| Formula | Space group | System | lab value | Method | Remark | Volume per atom [Å³ per atom] |
|---|---|---|---|---|---|---|
| LiAg2NbSe2S2 | P2, no. 3 | - | - | LDA | - | 25.7 |
| tetragonal silicon disulfide | I-42d, no. 122 | [110] axis strained uniaxially by +2.25% | unstrained SiS2 (I-42d): volume = 21.34 Å³/atom (diffraction) | HSE12s | - | 22.5 |
| CaIrCuZn | R3m, no. 160 | - | - | r²SCAN | - | 19.5 |
| NaSbOCl4 | C2/m, no. 12 | - | - | HSE06+D3(BJ) | - | 21.8 |
| Cs2GeP2 | Ibam, no. 72 | -2.4% isotropic strain within the (100) plane | - | HSE06 | - | 33.9 |
| Zn3In2O6 | R3m, no. 160 | - | - | PBEsol+D3 | - | 12.7 |
| ordered ZnSe0.6S0.2Te0.2 | Cm, no. 8 | +1% isotropic strain within the (001) plane | - | Stillinger-Weber (force field) | - | 23.6 |
| c-hafnia | - | - | volume = 11.15 Å³/atom (diffraction) | HSE06 | - | 10.8 |
| GaAl5N3As3 | P3m1, no. 156 | - | - | r²SCAN | - | 16.0 |
| BeZn3Se3Te | R3m, no. 160 | - | - | PBEsol | - | 22.4 |
| ordered Al0.6Ga0.4P0.2As0.8 | Imm2, no. 44 | - | - | PBEsol | - | 22.3 |
| BaCd2AgZn | Fmm2 | - | - | SOGGA | - | 24.3 |
| FeCoNi2 | P4/mmm, no. 123 | - | - | LDA | - | 10.2 |
| MgHg3Te4 | P-43m | - | - | r²SCAN | - | 35.1 |
| Ta3Tl | P4/mmm | at 3 GPa | - | HSE06 | - | 18.6 |
| CaIrSn | P4/nmm, no. 129 | -1.5% isotropic strain within the (001) plane | - | PBEsol | - | 22.1 |
| TiSiC2 | P3m1, no. 156 | - | - | N12 | - | 11.2 |
| Bi2Te3-type diindium tritelluride | - | [0001] axis strained uniaxially by -2.4% | unstrained In2Te3 (F-43m): volume = 35.18 Å³/atom (diffraction) | HSE06+D3(BJ) | - | 28.6 |
| ordered HgS0.5Se0.25Te0.25 | R3m, no. 160 | - | - | HSE06 | - | 29.1 |
| Rh2AlSi2 | P-3m1, no. 164 | - | - | HISS | - | 14.0 |
| ordered Ga0.5Al0.5P0.25As0.75 | Fmm2, no. 42 | +1.5% isotropic strain within the (001) plane | - | r²SCAN+D4 | - | 22.3 |
| Ni3SnN | Pm-3m | -3% biaxial strain in the (111) plane | - | optB88-vdW | - | 11.9 |
| Ta2CrIr | P4/mmm | at 16 GPa | - | PBEsol | - | 14.3 |
| TiIr2Au | P4/mmm, no. 123 | - | - | PBEsol | - | 14.7 |
| Cu2GeSSe2 | Cmc21 | -1.2% biaxial strain in the (010) plane | - | vdW-DF-C09 | - | 20.6 |
| Mg2InRu3Ir3Sn3 | Imm2, no. 44 | - | - | r²SCAN+SOC | - | 15.9 |
| BaMg2O3 | Immm | at 8 GPa | - | PBEsol | - | 12.3 |
| SbTe5 | P2/m, no. 10 | - | - | LDA | - | 31.3 |
| ordered Ru2ZnSn0.5Ge0.5 | P4/mmm, no. 123 | - | - | r²SCAN+D3(BJ)-ATM | - | 14.0 |
| ordered SnS0.4Se0.4Te0.2 | R3m, no. 160 | -2.4% isotropic strain within the (10-10) plane | - | HSE03 | doubtful: the cell's symmetry or starting geometry may have kept it from a lower structure | 26.6 |
| CaNiGe | P4/nmm, no. 129 | - | - | LDA | - | 18.0 |
| Zr3FeRh2 | P4/mmm | - | - | r²SCAN | - | 17.3 |